Calculated properties

La1 Ni1 O3 [#57]
functional: DFT-r2SCAN
atomic volume: 13.9 Å3/atom
measured: La1 Ni1 O3 (R-3c): volume 11.25 Å³/atom (diffraction)